DFT results

When Ba3PtPd4Au4 (space group C2/m) (1 + 1 superlattice) is calculated with HSE06, the volume is 21.7 Å3/atom. We ran MACE-MPA-0 (machine-learned potential) on LaScAl₂O₆ (space group No. 123) (periodic 2/2 multilayer) and found that its volume is 10.4 Å3/atom. We ran PBEsol on SrYLuH₈ (space group No. 47) (periodic 1/1 multilayer) and found that its volume is 13.8 Å3/atom. We ran r²SCAN on Hf₂Ti₂In₂AlGa (space group No. 25) (periodic 1/1 multilayer) and found that its volume is 18.6 Å3/atom. We ran HSE06 on MoPt2-type VPt₂ (space group No. 71) and found that its volume is 14.2 Å3/atom. In the lab, it shows a volume of 14.39 Å³/atom (diffraction). We ran PET-OMat-S (machine-learned potential) on V₁₀PtRh (space group No. 47) (periodic 1/1 multilayer) and found that its volume is 13.5 Å3/atom. We ran PET-OMat-S (machine-learned potential) on Ca₂MgGa₇ (space group No. 115) and found that its volume is 21.1 Å3/atom. When TiAlB₄ (space group No. 191) (periodic 2/2 multilayer) is calculated with PBEsol, the volume is 8.4 Å3/atom. When ScCoBC (space group No. 25) (periodic 3/3 multilayer) is calculated with r²SCAN, the volume is 11.1 Å3/atom. When Ti₂SeS (space group No. 187) (periodic 2/2 multilayer) is calculated with r²SCAN, the volume is 16.0 Å3/atom. We ran LDA on In₂SeSH₂ (space group No. 6) (periodic 2/2 multilayer) (remark: doubtful: it relaxed to a cell whose proportions differ from the given one's by over 8%) and found that its volume is 21.4 Å3/atom. When MnFeCoGa (space group No. 119) (periodic 3/3 multilayer) is calculated with PET-OMat-S (machine-learned potential), the volume is 11.7 Å3/atom. We ran BEEF-vdW on HfZrAl₃ (space group No. 9) (periodic 2/2 multilayer) and found that its volume is 18.4 Å3/atom. When BeGa₂Te₄ (space group No. 82) is calculated with r²SCAN, the volume is 28.9 Å3/atom. When Mg₄S₂SeTe (space group No. 115) is calculated with PBEsol, the volume is 25.8 Å3/atom. We ran HSE06 on SnPbTe₂ (space group No. 123) (periodic 3/3 multilayer) and found that its volume is 33.4 Å3/atom.